At the hybrid DFT (HSE06) level, CoAsS (P213) shows a calculated Eg of 1.8 eV. When CoAsS (cobaltite, Pca21) is measured, the band gap is 0.6 eV (298 K).
According to PBEsol+DMFT at 600 K with no U on the anions, Mn2V3O8 (Pca21) (double counting: following, bands: pbesol, kelvin: 600, wavelength: 633) (remark: as a metal, which may be false) has a calculated paramagnetic bandgap Eg in the dynamical mean-field theory optics calculation of 0.0 eV, a reflectance at a wavelength of 633 nm from dynamical mean-field theory of 16 %, an optical absorption coefficient α at λ = 633 nm (DMFT) of 11.3 per μm, a DMFT optical spectral weight below 0.5 eV relative to band theory of 19 %, a DMFT-calculated solar-weighted absorptance of the optically smooth metal of 80 % and a daylight transmittance of a 10 nm film of the metal from dynamical mean-field theory of 76 %.
At the DFT (r2SCAN) level, Tl₃NbS₄ (I4̄3m) shows a bulk modulus B0 of 25 GPa.
According to strained cells' stresses (r²SCAN), orthorhombic MgSiN₂ has a P-wave modulus M as provided to AMSET of 338 GPa.
At the revTPSS level, CsCl-type ScRu shows an atomic volume of 16 Å^3/atom. In experiments on ScRu (Pm-3m), the volume is 16.43 Å³/atom (diffraction).
At the r²SCAN+rVV10 level, BaBS₃ (P2₁/c) shows a bulk modulus B0 of 24 GPa.
According to r²SCAN+rVV10, K₂Sb₃Te₆ (C2/m) (wavelength: 633, thickness: 10) has a lowest plasma energy Ep over electric-field directions of 0.54 eV, a plasma frequency anisotropy ωp,mid/ωp,max along the principal axes of 0.99, a power reflection coefficient at 633 nm of 44 %, a plasmonic figure of merit −ε′/ε″ at 633 nm of 0.00, a L* value of 75 and a CIE a* of -2.
At the optB86b-vdW level, La₄B₂N₅ (C2/m) shows a ΔEf of -1.5 eV per atom.
At the DFT (r2SCAN) level, Fe₇Ge (I4/mmm) shows a highest magnetic moment on any atom of 2.91 μ_B, a saturation magnetisation μ_0M_s of 2.23 T, an absolute spin polarisation at the Fermi level of 32 % and a ferromagnetic stabilization energy relative to the lowest competing magnetic order of 49 meV per magnetic atom.
According to DFT (r2SCAN), NaTaN2 (Fd-3m) has a ΔEf of -1.1 eV per atom.
At the DFT (r2SCAN) level, Tb₃RhGe₃ (C2/m) shows a phonon-limited resistivity at 300 K along the most conductive direction (r2SCAN) of 80.23 μΩ cm.
At the DFT (r2SCAN) level, Ti₄GeN₃ (P6₃/mmc) shows an electron mean free path–resistivity product λρ_0 of 12.0 10⁻¹⁶ Ω m², a ρ × λ (best axis) of 11.2 10⁻¹⁶ Ω m², a ρ0λ along the worst transport axis of 14.0 10⁻¹⁶ Ω m² and a spin polarization of the current (negative for minority spin) of 0.00 %.